{"compound": "SnZnNa₂O₄", "space_group": "Pc, #7", "method": "HSE06", "calculated least direct gap [eV]": 3.47, "calculated band gap with spin-orbit coupling [eV]": 3.47}
{"compound": "CdSnAs4", "space_group": "Pnma", "method": "HSE06", "calculated least direct gap [eV]": 0.07}
{"compound": "InSb2Se", "space_group": "P-1", "method": "HSE06", "calculated least direct gap [eV]": 1.12}
{"compound": "LiSbO3", "space_group": "Pnna", "method": "HSE06", "calculated least direct gap [eV]": 4.31}
{"compound": "ZnGe2I6", "space_group": "P-3m1", "method": "HSE06", "calculated least direct gap [eV]": 2.90, "calculated band gap with spin-orbit coupling [eV]": 2.20}
{"compound": "CuMg4V3O12", "space_group": "I-42d", "method": "HSE06", "calculated least direct gap [eV]": 2.62}
{"compound": "PbO", "space_group": "Aem2, #39", "method": "r²SCAN+rVV10", "calculated least direct gap [eV]": 2.58, "expt.": "PbO (P4/nmm): smallest direct gap 2.84 eV (300 K, optical absorption)"}
{"compound": "LaSe2", "space_group": "P21/c", "method": "HSE06", "calculated least direct gap [eV]": 1.23, "calculated band gap with spin-orbit coupling [eV]": 0.66, "expt.": "LaSe2 (P21/c): band gap 1.06 eV (film, optical transmission)"}
{"compound": "SbB₄Br₄", "space_group": "P4/nnc, #126", "method": "HSE06", "calculated least direct gap [eV]": 2.42, "calculated band gap with spin-orbit coupling [eV]": 2.13}
{"compound": "Sr3PtO4", "space_group": "Pmma", "method": "HSEsol", "calculated least direct gap [eV]": 2.41, "calculated band gap with spin-orbit coupling [eV]": 2.16, "density [g/cm³]": 7.05, "energy above competing phases [meV/atom]": 0}
{"compound": "Nb₂O₅", "space_group": "P2₁/c, #14", "method": "HSE06", "calculated least direct gap [eV]": 3.29, "calculated band gap with spin-orbit coupling [eV]": 3.28, "expt.": "Nb2O5 (orthorhombic, Pbam): band gap 3.5 eV; Nb2O5 (phase not stated): band gap 3.4 eV (approximate)"}
{"compound": "Bi₂O₃", "space_group": "Fd3̄m, #227", "system": "spin polarisation off", "method": "HSE06", "calculated least direct gap [eV]": 4.37, "density [g/cm³]": 8.31, "expt.": "Bi2O3 (bismite, P21/c): density 9200 kg/m³ (298 K); Bi2O3 (β, tetragonal, P-421c): band gap 2.58 eV"}
{"compound": "InScCu₂Ba₃O₅Te₂", "space_group": "I4mm, #107", "method": "HSE06", "calculated least direct gap [eV]": 0.98, "calculated band gap with spin-orbit coupling [eV]": 0.76, "density [g/cm³]": 6.48, "energy above competing phases [meV/atom]": 6}
{"compound": "ZnSr₂Si₂O₇", "space_group": "P4̄2₁m, #113", "method": "r2SCAN", "calculated least direct gap [eV]": 4.94}
{"compound": "Ga₂SmNdO₆", "space_group": "P2₁/m, #11", "method": "HSE06", "remark": "4f levels left out", "calculated least direct gap [eV]": 5.72}
{"compound": "Mn₃H₁₃P₇O₁₇", "space_group": "P1, #1", "method": "r²SCAN+U+rVV10", "calculated least direct gap [eV]": 4.48}
{"compound": "Gd12Mg3Al10Si6O48", "space_group": "R-3", "method": "HSE06", "calculated least direct gap [eV]": 5.47}
{"compound": "LuHO", "space_group": "F-43m", "method": "HSE06", "calculated least direct gap [eV]": 5.61, "calculated band gap with spin-orbit coupling [eV]": 5.03}
{"compound": "Mo₂CrMn₂O₁₂", "space_group": "Pbcn, #60", "method": "HSE06", "calculated least direct gap [eV]": 2.25}
{"compound": "Bi₂O₇Se₂", "space_group": "P1̄, #2", "method": "HSE06+D3", "calculated least direct gap [eV]": 4.06, "calculated band gap with spin-orbit coupling [eV]": 3.63, "density [g/cm³]": 6.81, "energy above competing phases [meV/atom]": 31}
{"compound": "Li3AlP2", "space_group": "Cmce", "method": "r2SCAN", "calculated least direct gap [eV]": 1.90, "expt.": "band gap 2.75 eV (orthorhombic, approximate value)"}
{"compound": "WEuBaO₅", "space_group": "Pnma, #62", "method": "HSE06", "calculated least direct gap [eV]": 1.26}
{"compound": "Sc₂Si₂S₇", "space_group": "C2, #5", "method": "r2SCAN", "calculated least direct gap [eV]": 2.14}
{"compound": "B1 MgO", "method": "HSE06", "calculated least direct gap [eV]": 6.54, "expt.": "band gap 7.8 eV (rock-salt, approximate)"}